Calculated properties

With PET-OMat-S (machine-learned potential), we obtain for Hf8NiAu3 (P4/mmm) a mean atomic volume of 19.9 Å³/atom.
With r²SCAN, we obtain for ScAuNiGa (P6_3mc) a mean atomic volume of 16.3 Å³/atom.
Calculations on RaCaScPO6 (F-43m) with r²SCAN yield a conduction-band effective mass of 1.31 m_e.
Calculations on MoRh8 (I4/mmm) (-3% biaxial strain in the (001) plane) with MS-B86bl yield a density of states within about 0.2 eV of the Fermi energy of 0.956 states/eV per atom.
Calculations on Ti2ZrMoS8 (P2/m) (-2.25% uniaxial strain along [100]) with TM yield a density of states within about 0.4 eV of the Fermi energy of 0.383 states/eV per atom, a near-EF spin polarization of 8.66 % and a largest local spin magnetic moment μ_spin of 0.655 μB.
With PBEsol, we obtain for Mg4CdSe2Te3 (R3m) a formation enthalpy of -0.84 eV atom⁻¹.
Calculations on RhSi (C2/m) with RPA@r²SCAN yield a formation enthalpy of -0.68 eV atom⁻¹. In experiments on RhSi (P213), the formation enthalpy is -122.17 kJ/mol.
Calculations on La2NiPtGa4Al8 (I4/mmm) with PBEsol yield a lowest optical phonon frequency at Γ (imaginary shown as negative) of 79.33 1/cm.
With SevenNet-l3i5 (machine-learned potential), we obtain for Ca2MgSi2O7 (P-421m) a mean atomic volume of 13.2 Å³/atom. Measurements on it find a volume of 12.81 Å³/atom (297 K, diffraction).
With MS0, we obtain for MnCoFe2 (P4/mmm) (+1.5% uniaxial strain along [001]) a magnetization M of 1.84 μ_B/atom.
With revTPSS, we obtain for Mg2InSbO6 (R3) (remark: doubtful) a hole effective mass (harmonic mean over directions) of 2.826 m_e.
With PET-OMAD-S (machine-learned potential), we obtain for InMgSb (R3m) (remark: without LO-TO splitting) a top zone-centre optical mode of 234 1/cm.